Computed values

* RuFe5Pt2 (Cmmm), +0.75% shear strain between [100] and [010]: revPBE computed energy band gap 0.00 eV
* TiMnCl6, nanosheet, biaxial in-plane strain ε = +1.2%: DFT (PBE) computed energy band gap 0.77 eV
* antiperovskite AlMn3C, fixed Mn3ZnC cell: DFT (PBE) computed energy band gap 0.00 eV
* MoWS4 (No. 187): PBE0@PBE computed energy band gap 1.94 eV [experiment: MoWS4 (alloy, P63/mmc): band gap = 1.4 eV (photoluminescence at ambient conditions)]
* Ge2CO6 (No. 21): HSE06@PBE computed energy band gap 5.16 eV
* Ga5P3As2 (No. 160), [1-100] axis strained by -4.5%, remaining dimensions unchanged: vdW-DF2 computed energy band gap 0.57 eV [experiment: unstrained GaAs0.4P0.6 (alloy, F-43m): band gap = 2.1 eV (300 K)]
* anatase TiO2 (I41/amd): SCAN computed energy band gap 2.59 eV [experiment: band gap = 3.21 eV (anatase, indirect)]
* Al3BN4 (No. 215): PBEsol+D3 computed energy band gap 3.21 eV
* stannous iodide, nanosheet, fixed GeI2 cell: WC computed energy band gap 2.20 eV
* GeBi2SeTe3 (No. 44): PBE0 computed energy band gap 0.58 eV
* SnCuO2, sheet, +3% uniaxial strain in its plane, at right angles to a shortest lattice vector: DFT (PBEsol) computed energy band gap 0.00 eV
* PbSnGe2 (No. 115), [100] axis strained by +1.5%, remaining dimensions unchanged: DFT-LDA computed energy band gap 0.00 eV
* Ga6TeS2Se3 (No. 150): HSE06@PBE computed energy band gap 1.76 eV
* Li4PCl (No. 166), biaxially strained by -4.5% in the (0001) plane, cell otherwise fixed: GW (G0W0@PBE) computed energy band gap 1.78 eV
* zinc-blende gallium mononitride: PBE+SOC computed energy band gap 1.55 eV [experiment: band gap = 3.3 eV (zincblende, 0 K)]
* ZnKAs (No. 186): DFT (PBEsol) (remark: doubtful: the gap is so narrow that the bands may be crossed or inverted) computed energy band gap 0.03 eV